Simulation summary

Q: What does HSE06+D3(BJ) give for W5S7Se3 [Cm]?
A: The computed band gap is 1.53 eV.
In experiments on WS1.4Se0.6 (alloy, P63/mmc), the optical gap is 1.81 eV (1 layer, micro-photoluminescence peak).

Q: What does r²SCAN+SOC give for ScAuCuGa [F-43m]?
A: The computed band gap is 0.00 eV.

Task: estimate the DFT-HSE06 result for BiSbGe2O7 [C2, monoclinic].
Answer: computed band gap 2.93 eV

Task: estimate the DFT-HSE06 result for the (11-20) surface of MoAlN2 (molybdenum aluminum nitride) [P3m1, trigonal] (6.0 Å film).
Answer: computed band gap 0.84 eV

Task: estimate the DFT-r2SCAN result for the (100) surface of MgY4In3 intermetallic [I4/mmm, tetragonal] (13.1 Å film).
Answer: computed band gap 0.00 eV

Task: estimate the DFT-HSE06 result for SrRh3Zn2 intermetallic [P6/mmm, hexagonal].
Answer: computed band gap 0.00 eV

Q: What does mBEEF give for NdRuAsO [P4/nmm, tetragonal]?
A: The computed band gap is 0.00 eV.

Q: What does DFT-HSE06 give for the (110) surface of SrCuGe [I41md] (7.6 Å film)?
A: The computed band gap is 0.00 eV.